According to DFT (PBEsol), Sr2Pb4Sb3As (space group Cm) has a Hill shear modulus of 19.83 GPa, a Young's modulus E in the Hill approximation of 49.86 GPa, a Poisson's ratio (Voigt–Reuss–Hill average) of 0.257, a polycrystalline longitudinal sound velocity of 2.874 km s⁻¹, an isotropic aggregate VS of 1.644 km s⁻¹ and a Debye temperature (elastic) of 170.1 K.
At the r2SCAN meta-GGA level, the Zr-Fe-Zn compound Zr3FeZn2 (space group P4/mmm) shows a formation energy of -0.24 eV/atom.
According to WC, niobium boride (NbB3) (space group R-3m) has a formation energy of -0.42 eV/atom.
At the DFT (PBEsol) level, La2AgAl7 (space group P-4m2) shows an elastic stiffness constant C33 of 135.0 GPa, an elastic stiffness constant C44 of 37.46 GPa, a Poisson's ratio (Voigt–Reuss–Hill average) of 0.289, a polycrystalline longitudinal sound velocity of 5.269 km s⁻¹, an isotropic aggregate VS of 2.868 km s⁻¹ and a Debye temperature (elastic) of 347.4 K.
At the DFT (PBEsol) level, the V-Pt-Zn compound VPt3Zn2 (space group P4/mmm) shows an elastic stiffness constant C33 of 286.0 GPa, an elastic stiffness constant C44 of 98.43 GPa, a Poisson's ratio (Voigt–Reuss–Hill average) of 0.316, a polycrystalline longitudinal sound velocity of 4.726 km s⁻¹, an isotropic aggregate VS of 2.452 km s⁻¹ and a Debye temperature (elastic) of 339.6 K.
Experimentally, unstrained Gd2O3 (Ia-3) has a highest zone-centre phonon of 569 cm⁻¹ (powder, Raman). According to rigid-ion Morse (force field), hexagonal Gd2O3 (space group P-3m1) (-1.2% biaxial strain in the (10-10) plane) (remark: without LO-TO splitting) has a top zone-centre optical mode of 494 cm^-1.
According to DFT (PBEsol), the Ba-Ag-Zn-Ga compound BaAgZn2Ga (space group Imm2) (under 3 GPa) has a computed band-gap energy of 0.00 eV.
At the r2SCAN meta-GGA level, the Sr-Pt-Au compound Sr2PtAu3 (space group R-3m) shows a lowest optical phonon frequency at Γ (imaginary shown as negative) of 54.53 cm^-1.